First-principles data

C15 V₂Ta by r2SCAN => Poisson's ratio (Hill) 0.423, vL (polycrystal) 4.916 km/s, speed of sound (shear waves, polycrystal) 1.798 km/s, Debye temperature from elastic constants 246.7 K [expt.: Poisson's ratio = 0.375 (300 K, resonant ultrasound spectroscopy), Debye temperature = 295 K (polycrystal, from elastic constants, resonant ultrasound spectroscopy)]
ZnCu₃O₄ (space group P4̄3m) by MACE-MPA-0 (machine-learned potential) => Poisson's ratio (Hill) 0.452
MoTaN₂ (space group Pmm2) by PBEsol => Poisson's ratio (Hill) 0.265, vL (polycrystal) 7.195 km/s, speed of sound (shear waves, polycrystal) 4.067 km/s, Debye temperature from elastic constants 619.5 K
GaZn₂Cu (space group Pmm2) by PBEsol => Poisson's ratio (Hill) 0.387, vL (polycrystal) 4.097 km/s, speed of sound (shear waves, polycrystal) 1.762 km/s, Debye temperature from elastic constants 247.9 K
GaPd₂AgSr (space group I4̄m2) by PBEsol => Poisson's ratio (Hill) 0.411, vL (polycrystal) 3.621 km/s, speed of sound (shear waves, polycrystal) 1.409 km/s, Debye temperature from elastic constants 174.1 K
KCsTe (space group F4̄3m) by PBEsol => Poisson's ratio (Hill) 0.344, vL (polycrystal) 2.390 km/s, speed of sound (shear waves, polycrystal) 1.166 km/s, Debye temperature from elastic constants 105.2 K
ScLa₃O (space group Pm3̄m) by PBEsol => Poisson's ratio (Hill) 0.267, vL (polycrystal) 4.181 km/s, speed of sound (shear waves, polycrystal) 2.356 km/s, Debye temperature from elastic constants 264.6 K
CuAuMnGeSe4 (space group I-4) by PBEsol => Poisson's ratio (Hill) 0.388